{"formula": "BAl4As4Sb", "sg": "#44", "xc": "r2SCAN", "volume [Å³ per atom]": 22.2}
{"formula": "Mn3HgSe2Te2", "sg": "P3m1", "xc": "PET-OMat-S (machine-learned potential)", "remark": "not the ground state", "volume [Å³ per atom]": 30.0}
{"formula": "TiGeO4", "sg": "#119", "xc": "optB88-vdW", "volume [Å³ per atom]": 11.3}
{"formula": "rock-salt TiC", "sg": "Fm-3m", "xc": "TM", "volume [Å³ per atom]": 10.1, "experiment": "volume = 10.13 Å³/atom (diffraction)"}